Crystal & Space group & System & Functional & Remark & Result & lab value \\
\hline
MnGa2S4 & I-4 & +3% biaxial strain in the (001) plane & HSE06 hybrid DFT & without LO-TO splitting & ω$_{max}$(Γ) 360 cm^-1 & - \\
BaCdIn3 & I-4m2 & +2% uniaxial strain along [100] & DFT (PBEsol) & - & average DOS within approximately ±0.2 eV of the Fermi level 0.363 states/eV per atom; elastic strain energy 1.402 meV per atom; applied uniaxial stress (σ > 0 for tension) 0.737 GPa & - \\
Li2CdI4 & P-42m & +2.4% biaxial strain in the (001) plane & B1WC & - & theoretical minimum vertical band gap 3.588 eV & - \\
Ti$_{3}$NbMoSi$_{3}$ & #99 & - & DFT (PBEsol) & - & average DOS within approximately ±0.2 eV of the Fermi level 0.817 states/eV per atom & - \\
L21 NbRu$_{2}$Al & - & +0.8% uniaxial strain parallel to [001] & WC & - & theoretical E$_{gap}$ 0.00 eV & - \\
vanadium digermanide (VGe$_{2}$) & #139 & - & DFT (PBEsol) & without LO-TO splitting & ω$_{max}$(Γ) 247 cm^-1 & - \\
ordered SnS$_{0.4}$Se$_{0.4}$Te$_{0.2}$ & #160 & - & PET-OMat-S (machine-learned potential) & - & lowest q = 0 optical phonon frequency ν$_{opt}$ (minus sign if imaginary) 23.56 cm^-1 & - \\
CsYTe2 & R3m & - & vdW-DF-C09 & doubtful: it includes the strain energy of another functional's geometry & formation energy per atom -1.52 eV/atom & - \\
CdAlSbSe & #160 & (0001)-plane biaxial strain: -1% & CAM-B3LYP & without LO-TO splitting & ω$_{max}$(Γ) 349 cm^-1 & - \\
Sn2TaSe4Te2 & C2/m & -1% biaxial strain in the (001) plane & rVV10 & - & V/N 28.1 Å^3/atom & - \\
MgCuZnCdSe4 & I-4 & - & BEEF-vdW & - & V/N 25.8 Å^3/atom & - \\
BeZn$_{3}$Te$_{4}$ & #215 & (001)-plane biaxial strain: -1.5% & r2SCAN meta-GGA & - & ρ 5.584 g/cc; average nearest-neighbor distance 2.530 Å; shortest Be nearest-neighbour distance 2.473 Å; distance from beryllium to the furthest atom in its first coordination sphere 2.473 Å; (001) out-of-plane strain 1.498 % & - \\
NaLiAg$_{2}$HfS$_{4}$ & #111 & - & MACE-MPA-0 (machine-learned potential) & - & V/N 25.6 Å^3/atom & - \\
SrGaAlS$_{4}$ & #125 & - & HSE06 hybrid DFT & - & lowest q = 0 optical phonon frequency ν$_{opt}$ (minus sign if imaginary) 57.92 cm^-1 & - \\
Ag$_{2}$ZnSnTe$_{4}$ & #121 & - & DFT (PBEsol) & without LO-TO splitting & ω$_{max}$(Γ) 186 cm^-1 & - \\
zinc silicon nitride (ZnSiN$_{2}$) & #122 & (001)-plane biaxial strain: +0.5% & r2SCAN meta-GGA & - & lattice parameter along the a axis 4.466 Å; unit-cell edge length c 8.255 Å; ρ 4.901 g/cc; average nearest-neighbor distance 1.822 Å; shortest N nearest-neighbour distance 1.747 Å; distance from nitrogen to the furthest atom in its first coordination sphere 1.747 Å & - \\
GaAl4As5 & I-4m2 & - & DFT (PBEsol) & doubtful & electron effective mass 0.32 m_0 & - \\
ordered In$_{0.25}$Ga$_{0.25}$Al$_{0.5}$P & #111 & uniaxially strained by +2.4% along [001], zero transverse strain & PET-OMAD-S (machine-learned potential) & - & lowest q = 0 optical phonon frequency ν$_{opt}$ (minus sign if imaginary) 70.40 cm^-1 & - \\
RbCd2BO3Cl2 & R32 & - & DFT (PBEsol) & - & bulk modulus B$_{0}$ 23 GPa & - \\
Na$_{2}$Hf$_{2}$O$_{5}$ & #12 & - & BEEF-vdW & doubtful: it includes the strain energy of another functional's geometry & formation energy per atom -2.86 eV/atom & - \\
HfCu$_{2}$ & #191 & - & optB86b-vdW & - & average DOS within approximately ±0.2 eV of the Fermi level 0.485 states/eV per atom; Fermi-surface average of v$_{F}$ 4.494 10⁵ m/s & - \\
Li2ZrO3 & C2/c & - & DFT (PBEsol) & - & theoretical minimum vertical band gap 4.736 eV & smallest direct gap 5.5 eV (powder, UV-vis diffuse reflectance) \\
calcium antimonide (Ca$_{3}$Sb$_{2}$) & #164 & - & PET-MAD-S 1.6 (machine-learned potential) & doubtful: it relaxed to a cell whose proportions differ from the given one's by over 8% & V/N 33.9 Å^3/atom & - \\
CuScAl4O8 & R3m & - & HSEsol & - & lowest q = 0 optical phonon frequency ν$_{opt}$ (minus sign if imaginary) 108.0 cm^-1 & - \\